DFT results

[r2SCAN] ZrB12 (Fm-3m): formation energy = -0.2 eV atom⁻¹
[PBE+D3] Rb3Nb2AsSe11 (Cc): a = 14.986 Å, b = 13.174 Å, c-axis length = 9.929 Å, lattice parameter β = 99.31 degrees
[r2SCAN] Cu2O2Sr (I4_1/amd, tetragonal): mean atomic volume = 15 Å³/atom
[revTPSS] I2Mo (Cmce, orthorhombic) (remark: it relaxed far from the starting structure): a = 17.403 Å, b = 12.784 Å, c-axis length = 12.772 Å [measured: a = 15.803, b = 12.562, c = 12.562 Å (diffraction, on the paper's own axes)]